HSE06 predicts that rock-salt NpN (remark: doubtful) has a volume of 15.0 Å³/atom.

r2SCAN gives Na<sub>2</sub>Cu<sub>2</sub>CrTe<sub>4</sub> (C2/m, No. 12) a volume of 24.6 Å³/atom.

PET-OMat-S (machine-learned potential) gives SrCd<sub>5</sub> (F-43m, No. 216) a volume of 26.5 Å³/atom.

HSE06 gives AmO2 (Fm-3m) (+1.5% biaxial strain in the (001) plane) a volume of 13.1 Å³/atom. Experiment gives unstrained AmO2 (Fm-3m) a volume of 12.95 Å³/atom (diffraction).

r2SCAN gives Sc2TaNbO8 (Pnc2) (-1.2% biaxial strain in the (001) plane) a volume of 11.4 Å³/atom.

r2SCAN gives Ta8Ru3Zn (P4/mmm) (at 8 GPa) a volume of 16.0 Å³/atom.

PET-MAD-S 1.6 (machine-learned potential) predicts that VZnGa<sub>2</sub> (I-4m2, No. 119) (uniaxially strained by +2.4% along [001]) has a volume of 14.4 Å³/atom.

PET-OMAD-S+D3(BJ) (machine-learned potential) predicts that cyclohexasulfur (S) has a volume of 20.0 Å³/atom. When it is measured, the volume is 23.56 Å³/atom (183 K, diffraction).

PBEsol gives Pb<sub>3</sub>CdSe<sub>4</sub> (P4/mmm, No. 123) (uniaxially strained by -1.5% along [110]) a volume of 26.7 Å³/atom.

r2SCAN+D3(BJ) predicts that C2HgN2Se2 (P21/c) has a volume of 21.2 Å³/atom.

LAK predicts that AuCuBi<sub>2</sub>O<sub>2</sub>Se<sub>2</sub> (P-4m2, No. 115) has a volume of 19.4 Å³/atom.

LDA predicts that Sc<sub>2</sub>O<sub>3</sub> (R-3c, No. 167) has a volume of 11.2 Å³/atom. In experiments on Sc2O3 (Ia-3), the volume is 11.96 Å³/atom (diffraction).

SevenNet-l3i5 (machine-learned potential) predicts that rock-salt HgS (Fm-3m) has a volume of 21.7 Å³/atom. Experiment gives HgS (F-43m) a volume of 25.05 Å³/atom (diffraction).

SevenNet-0+D3(BJ) (machine-learned potential) predicts that defect chalcopyrite HgIn<sub>2</sub>Se<sub>4</sub> has a volume of 28.4 Å³/atom. When it is measured, the volume is 28.00 Å³/atom (diffraction).

r2SCAN predicts that MgIn<sub>7</sub>La<sub>4</sub>Pt<sub>2</sub>Li<sub>2</sub> (P1, No. 1) (ε<sub>biax</sub> = -0.5% in the (001) plane) has a volume of 24.0 Å³/atom.

MACE-MPA-0 (machine-learned potential) predicts that TaCo4Al5 (P4/mmm) (+0.5% biaxial strain in the (001) plane) has a volume of 12.6 Å³/atom.

rev-vdW-DF2 predicts that SiS2 (I4/mcm) has a volume of 25.8 Å³/atom. Experimentally, SiS2 (I-42d) has a volume of 21.34 Å³/atom (diffraction).

PBEsol predicts that ZnTi2O4 (Cmcm) has a volume of 9.7 Å³/atom.

SevenNet-l3i5 (machine-learned potential) predicts that V<sub>2</sub>AlC MAX phase (ε<sub>biax</sub> = +1.5% in the (10-10) plane) has a volume of 12.3 Å³/atom.

r2SCAN+rVV10 gives Ti<sub>5</sub>CuNi<sub>2</sub> (P4/mmm, No. 123) a volume of 14.1 Å³/atom.

r2SCAN predicts that Y<sub>5</sub>Mo<sub>2</sub>O<sub>12</sub> (C2/m, No. 12) (uniaxially strained by -1.5% along [100]) has a volume of 13.1 Å³/atom. Experiment gives unstrained Y5Mo2O12 (C2/m) a volume of 13.10 Å³/atom (diffraction).

PET-MAD-S 1.6 (machine-learned potential) predicts that rock-salt ZnO (uniaxially strained by -0.5% along [111]) has a volume of 9.7 Å³/atom. As measured, unstrained ZnO (P63mc) has a volume of 11.80 Å³/atom (diffraction).

MACE-MPA-0+D3(BJ) (machine-learned potential) predicts that AsOF (Cc, No. 9) (under 8 GPa) has a volume of 13.0 Å³/atom.

PET-MAD-S 1.6 (machine-learned potential) predicts that ordered Mg<sub>0.6</sub>Hg<sub>0.2</sub>Zn<sub>0.2</sub>Se (R3m, No. 160) has a volume of 26.3 Å³/atom.